[r²SCAN+D3(BJ)] C14H10N2 (space group P21/c): unit-cell parameter a = 10.60 Å, b lattice parameter = 5.497 Å, unit cell dimension c = 8.104 Å, ρ_calc = 1.471 g/cm3, nearest-neighbor distance averaged over all atoms = 1.141 Å, angle β between the conventional lattice vectors a and c = 99.43 degrees; vs expt.: a = 10.756, b = 5.601, c = 8.329 Å (single crystal, 296 K, single-crystal X-ray diffraction, on the paper's own axes)
[OFR2] Ir3CuAl3 (space group R3m), -3.6% biaxial strain in the (10-10) plane: density of electronic states g(E) within roughly 0.2 eV on either side of the Fermi level = 0.590 states/eV per atom
[DFT (PBEsol)] hafnium oxide (HfO2) (space group Pa-3, no. 205) (remark: doubtful: two programs disagree under PBEsol): hole effective mass (harmonic mean over directions) = 2.188 m₀
[OFR2] Mg3IrO6 (space group R-3), +2% biaxial strain in the (0001) plane, other dimensions held: calculated bandgap = 0.00 eV
[SevenNet-0 (machine-learned potential)] nickel phosphide (NiP) (space group Cmcm, no. 63): volume per atom = 12.6 A^3/atom; vs expt.: NiP (Pbca): volume = 12.72 Å³/atom (diffraction)
[revTPSS] Ge3SeTe2 (space group I4/mmm, no. 139): lowest photon energy hν with α ≥ 10 μm⁻¹ = 0.589 eV, power reflection coefficient at 589 nm = 75.52 %, refractive index at 589 nm = 3.532, k (589 nm) = 6.097, refractive index at 193 nm = 1.597, k (193 nm) = 2.256
[PET-OMat-S (machine-learned potential)] AsCu3S4 (space group Amm2, no. 38): total energy with respect to the I-42m-ordered phase = 69.57 meV per atom
[GW (G0W0@r²SCAN)] BiO2 (space group C2/c), +1% biaxial strain in the (001) plane: calculated smallest direct gap = 2.365 eV; vs expt.: unstrained BiO2 (monoclinic, C2/c): optical gap = 2.0 eV (powder, UV-Vis diffuse reflectance)
[PBEsol+SOC] intermetallic NpAu2Sn2 (space group I4/mmm, no. 139) (remark: not the ground state): net spin moment = 0.77 μB/atom
[rMS-RPBEl] intermetallic IrPt3 (space group Pm-3m, no. 221) (remark: doubtful): density of electronic states g(E) within roughly 0.2 eV on either side of the Fermi level = 1.496 states/eV per atom, average vF = 3.371 10⁵ m/s
[DFT (PBEsol)] Sc4As3P (space group Pm-3m): Hill shear modulus = 59.31 GPa, VRH Young's modulus = 147.3 GPa, elastic constant C11 = 219.0 GPa, elastic constant C12 = 33.47 GPa, elastic constant C44 = 43.62 GPa, isotropic Poisson ratio (VRH) = 0.242
[rVV10] AuCClSe (space group Cmcm, no. 63), (010)-plane biaxial strain: -1.5%: hole effective mass (harmonic mean over directions) = 1.068 m₀, energy difference ΔE with respect to the unstrained lattice = 0.759 meV per atom, average in-plane stress (tensile positive) = -0.323 GPa
[SevenNet-0 (machine-learned potential)] strontium aluminum oxide (Sr3Al2O6) (space group I4/mmm, no. 139): elastic constant C44 = 64.44 GPa, isotropic Poisson ratio (VRH) = 0.265, isotropic aggregate VP = 6.601 km s⁻¹, polycrystalline transverse sound velocity = 3.732 km s⁻¹, elastic Debye temperature θD = 522.0 K
[HSE06 hybrid DFT] barium manganese platinum nitride (Ba2MnPtN) (space group P4/mmm, no. 123), at a pressure of 4 GPa (remark: doubtful: differences from other cells or methods may come from unequal k-meshes, smearings or other settings): largest atomic spin magnetic moment = 3.528 μB
[PET-MAD-S 1.6 (machine-learned potential)] Ba2HfSTe2Se (space group Immm): bulk elastic modulus = 46 GPa
[HSE06 hybrid DFT] SrFeBi2O6 (space group R3), +3% uniaxial strain along [0001]: calculated bandgap = 0.30 eV